First-principles data

According to HSE06, Al(SO4)(OH)·3H2O in P-1, #2 has a calculated least direct gap of 7.67 eV and a calculated band gap with spin-orbit coupling of 7.65 eV.
According to HSE06, Cs4Ga2Se5 in P-1 has a calculated least direct gap of 3.25 eV and a calculated band gap with spin-orbit coupling of 3.22 eV.
According to HSE06, AgZnRuF6 in P-31c, #163 has a calculated least direct gap of 2.67 eV.
At the GW (G₀W₀@r²SCAN) level, CdI2-type SnSe2 shows a calculated least direct gap of 1.96 eV, a quasiparticle weight at valence top of 0.75, a quasiparticle weight at conduction bottom of 0.78, a calculated band gap with spin-orbit coupling of 1.37 eV and a calculated least direct gap with spin-orbit coupling of 1.94 eV. Experimentally, it has a smallest direct gap of 1.97 eV (CdI2 type, single crystal, 77 K, allowed direct transitions, optical absorption edge) and a band gap of 1.0 eV (1T layered hexagonal (trigonal), optical absorption).
According to HSE06, K3AgGe4 in Pmmn, #59 has a calculated least direct gap of 1.73 eV and a calculated band gap with spin-orbit coupling of 1.30 eV.
At the r²SCAN+rVV10 level, Cs3Ca2PbI9 in P-3m1, #164 shows a calculated least direct gap of 3.62 eV and a calculated band gap with spin-orbit coupling of 2.78 eV.
At the r²SCAN+rVV10 level, Rb2TmYSe4 in P2/m, #10 (remark: 4f levels left out) shows a calculated least direct gap of 2.27 eV.
According to HSE06, Li2LaCeSe4 in P2/m, #10 has a calculated least direct gap of 2.37 eV.
At the HSE06 level, Bi2O3 in Pbcn, #60 shows a calculated least direct gap of 3.80 eV, a calculated band gap with spin-orbit coupling of 3.00 eV and a calculated least direct gap with spin-orbit coupling of 3.43 eV. Experiment gives Bi2O3 (α, monoclinic, P21/c) a band gap of 2.8 eV. Experiment gives Bi2O3 (β, tetragonal, P-421c) a band gap of 2.58 eV.
According to r2SCAN, Sm3InS6 in Pnnm, #58 (remark: 4f levels left out) has a calculated least direct gap of 1.28 eV.
At the HSE06 level, C7H5Cl5OTi in P-1, #2 shows a calculated least direct gap of 3.07 eV and a calculated band gap with spin-orbit coupling of 3.06 eV.
According to r2SCAN, HoSbO4 in P21/c (remark: 4f levels left out) has a calculated least direct gap of 3.38 eV, a calculated band gap with spin-orbit coupling of 3.28 eV and a calculated least direct gap with spin-orbit coupling of 3.38 eV.
According to HSE06, Fe4OF6 in C2/c, #15 has a calculated least direct gap of 3.10 eV.
At the HSE06 level, C6H2O2Cl4·3H2O in P-1 shows a calculated least direct gap of 4.09 eV and a calculated band gap with spin-orbit coupling of 4.09 eV.
At the HSE06 level, C9H13CuIN9S3 in P-1, #2 shows a calculated least direct gap of 2.48 eV, a calculated band gap with spin-orbit coupling of 2.47 eV and a calculated least direct gap with spin-orbit coupling of 2.47 eV.
According to GW (G₀W₀@r²SCAN), Ca3WO6 in R-3 has a calculated least direct gap of 5.58 eV, a quasiparticle weight at valence top of 0.75, a quasiparticle weight at conduction bottom of 0.80, a calculated band gap with spin-orbit coupling of 5.50 eV and a calculated least direct gap with spin-orbit coupling of 5.50 eV. In the lab, Ca3WO6 (P21/c) shows a band gap of 3.6 eV (powder, diffuse reflectance).
At the HSE06 level, CaSnTeO6 in P312 shows a calculated least direct gap of 4.85 eV, a calculated band gap with spin-orbit coupling of 4.58 eV and a calculated least direct gap with spin-orbit coupling of 4.85 eV.
At the HSE06 level, YBiO4 in I41/a, #88 shows a calculated least direct gap of 2.54 eV, a calculated band gap with spin-orbit coupling of 2.52 eV and a calculated least direct gap with spin-orbit coupling of 2.56 eV.
At the HSE06 level, AgMnSe2 in Pm, #6 shows a calculated least direct gap of 1.06 eV.
According to HSE06, MnAuPaO6 in P42nm, #102 has a calculated least direct gap of 1.13 eV.
At the HSE06 level, CsPaF6 in R-3, #148 shows a calculated least direct gap of 6.74 eV, a calculated band gap with spin-orbit coupling of 6.42 eV and a calculated least direct gap with spin-orbit coupling of 6.42 eV.
According to HSE06, Na2MnFe2(PO4)3 in C2/c, #15 has a calculated least direct gap of 1.10 eV.
At the HSE06 level, CuMgGeO4 in Imma, #74 shows a calculated least direct gap of 3.82 eV.
According to HSE06, ZnGaSnSb3 in Imm2 has a calculated least direct gap of 0.32 eV, a calculated band gap with spin-orbit coupling of 0.12 eV and a calculated least direct gap with spin-orbit coupling of 0.12 eV.
At the HSE06 level, Hg(PF6)I in P1, #1 shows a calculated least direct gap of 3.08 eV, a calculated band gap with spin-orbit coupling of 2.73 eV and a calculated least direct gap with spin-orbit coupling of 2.97 eV.
At the GW (G₀W₀@r²SCAN) level, CaRh2O4 in Pnma shows a calculated least direct gap of 2.26 eV, a quasiparticle weight at valence top of 0.72, a quasiparticle weight at conduction bottom of 0.74, a calculated band gap with spin-orbit coupling of 2.24 eV and a calculated least direct gap with spin-orbit coupling of 2.27 eV.
According to HSE06, InMoOF2 in P4/mmm, #123 has a calculated least direct gap of 1.53 eV.
According to HSE06, W3MoSe6S2 in P3m1 has a calculated least direct gap of 1.06 eV, a calculated band gap with spin-orbit coupling of 0.79 eV and a calculated least direct gap with spin-orbit coupling of 0.79 eV.
According to HSE06, K2LiCdCl5 in Cmc21 has a calculated least direct gap of 5.17 eV and a calculated band gap with spin-orbit coupling of 5.16 eV.
According to HSE06, CaGdCuSeS2 in Cmcm, #63 has a calculated least direct gap of 2.12 eV.
At the HSE06 level, Ba2CmRuO6 in Fm-3m, #225 shows a calculated least direct gap of 1.65 eV.
According to HSE06, BaCdS2 in Pnma has a calculated least direct gap of 2.64 eV and a calculated band gap with spin-orbit coupling of 2.64 eV.